DFT results

ordered Hf₀.₇₅Ti₀.₂₅TaSi (Amm2, No. 38)
functional: DFT (r2SCAN)
largest Ta–ligand distance in the first coordination shell: 3.341 Å

SO3 (P-421c)
functional: rev-vdW-DF2
volume: 13.4 Å^3/atom
observed: SO3 (Pna21): volume 14.34 Å³/atom (diffraction)

Sc3HfN4 (Cmmm), -2% uniaxial strain along [001]
functional: DFT-PBEsol
volume: 11.0 Å^3/atom

Pt₅CuP (P4/mmm, No. 123), -2.4% uniaxial strain parallel to [100]
functional: DFT-PBEsol
D(E) averaged from about 0.2 eV below to about 0.2 eV above E_F: 0.754 states/eV per atom
strain energy per atom: 3.963 meV atom⁻¹
uniaxial normal stress (compression negative): -3.490 GPa

Nb₃C₄ (Immm, No. 71), at the lattice parameters of Nb₃B₄
functional: DFT-PBEsol
bulk modulus B_0: 273 GPa

TaTiMoPd (P4mm, No. 99)
functional: DFT-PBEsol
formation energy: -0.33 eV/atom

W2RuCo5 (Amm2)
functional: DFT (LDA)
remark: doubtful: it includes the strain energy of another functional's geometry
formation energy: -0.15 eV/atom

ordered MgMnS₁.₅Te₀.₅ (Cm, No. 8), ↑↑↓
functional: MS1
net magnetic moment μ: 0.42 Bohr magnetons per atom

Zr₂Ti₂Hg (Cmmm, No. 65)
functional: PET-OMat-S (machine-learned potential)
formation energy: -0.02 eV/atom

Li3AgF6 (R3)
functional: DFT (r2SCAN)
remark: doubtful: a missing or small moment may come from starting with too little spin, or none
calculated band gap E_g: 0.00 eV

ordered SbScSe₁.₅Te₁.₅ (R3m, No. 160)
functional: rev-vdW-DF2
volume: 27.8 Å^3/atom

Cu₂ZnSi₂ (C2/m, No. 12), biaxial ε_∥ = +1%, (001) plane
functional: hybrid DFT (HSE06)
D(E) averaged from about 0.2 eV below to about 0.2 eV above E_F: 0.241 states/eV per atom
mean biaxial stress (tension positive): 1.714 GPa